First-principles data

AlIrOsTi (No. 216) was studied in DFT (r2SCAN), where its formation energy equals -1.0 eV/atom. In3BN3P (No. 156) was studied in SCAN (remark: doubtful: it includes the strain energy of another functional's geometry), where its formation energy equals -0.1 eV/atom. MgGa2SiP4 (I-42m) was studied in PET-OMat-S+D3(BJ) (machine-learned potential), where its formation energy equals -0.4 eV/atom. Mn3Ga2Al (Cmmm) was studied in PET-OMat-S (machine-learned potential), where its formation energy equals -0.2 eV/atom. Within rVV10, ordered HfS1.5Se0.5 (No. 12) is found to have a formation energy of -1.6 eV/atom. AgNaO2 (No. 12) was studied in RPA@r2SCAN, where its formation energy equals -0.8 eV/atom. Within hybrid DFT (HSE06), Ge2Bi2O5 (P-3m1) (remark: doubtful: it includes the strain energy of another functional's geometry) is found to have a formation energy of -0.6 eV/atom. Within r2SCAN+rVV10, MoZrSe2Te2 (No. 156) is found to have a formation energy of -0.7 eV/atom. InVO4 (indium vanadate) (No. 88) was studied in hybrid DFT (HSE06), where its formation energy equals -2.0 eV/atom. Within DFT (r2SCAN), RhNi2Al3 (P4/mmm) is found to have a formation energy of -0.8 eV/atom. Al2MgBa2As4 (No. 12) was studied in DFT-PBEsol, where its formation energy equals -0.8 eV/atom. Pt2Si (diplatinum silicide) (No. 225) was studied in LAK, where its formation energy equals -0.7 eV/atom. In experiments on Pt2Si (I4/mmm), the formation enthalpy is -190 kJ/mol, or -0.64 eV/atom (298.15 K, calorimetry). Ni2RhSc (No. 123) was studied in SevenNet-0 (machine-learned potential), where its formation energy equals -0.5 eV/atom. In2Al3N5 (I-4m2) was studied in hybrid DFT (HSE06), where its formation energy equals -0.8 eV/atom. Within TPSS, MoTiSi4C6 (No. 25) (remark: doubtful: it includes the strain energy of another functional's geometry) is found to have a formation energy of -0.1 eV/atom. Ni2YSiP (No. 107) was studied in r2SCAN+rVV10, where its formation energy equals -1.0 eV/atom. W2NbZrC2 (No. 6) was studied in DFT (r2SCAN), where its formation energy equals -0.4 eV/atom. In3Sb2 (No. 164) was studied in SOGGA11, where its formation energy equals 0.0 eV/atom. AlZn2YMg (No. 119) was studied in DFT (r2SCAN), where its formation energy equals -0.4 eV/atom. Within BEEF-vdW, Pt2LuLa (No. 38) is found to have a formation energy of -1.2 eV/atom. Within DFT (r2SCAN), Re7Os (P-6m2) is found to have a formation energy of 0.0 eV/atom. HgKLiTe (No. 216) was studied in DFT (r2SCAN), where its formation energy equals -0.7 eV/atom. Within MS-B86bl, CuLaAs (No. 187) is found to have a formation energy of -1.0 eV/atom. Pb4Hg2S3Se3 (C2/m) was studied in LAK (remark: doubtful: it includes the strain energy of another functional's geometry), where its formation energy equals -0.4 eV/atom. In2AgAu (No. 6) was studied in SevenNet-0 (machine-learned potential), where its formation energy equals -0.1 eV/atom. Within DFT (LDA), NiB (nickel monoboride) (No. 62) is found to have a formation energy of -0.3 eV/atom. Experiment gives NiB (Cmcm) a formation enthalpy of -46 kJ/mol (quoted from thermochemical reference data). Within MACE-MPA-0+D3(BJ) (machine-learned potential), PtHf2S6 (No. 164) is found to have a formation energy of -1.3 eV/atom. SrCaMgAsBi (Cmc21) was studied in DFT (LDA), where its formation energy equals -1.0 eV/atom. TiPd2Sn (P4/mmm) was studied in DFT-PBEsol, where its formation energy equals -0.6 eV/atom. Within SCAN+rVV10, SnTiHf2C4 (No. 156) is found to have a formation energy of -0.1 eV/atom. ZnPd4La (No. 65) was studied in SCAN (remark: doubtful: it includes the strain energy of another functional's geometry), where its formation energy equals -0.8 eV/atom. LiGaS2 (lithium thiogallate) (No. 122) was studied in r2SCAN+D4, where its formation energy equals -1.3 eV/atom.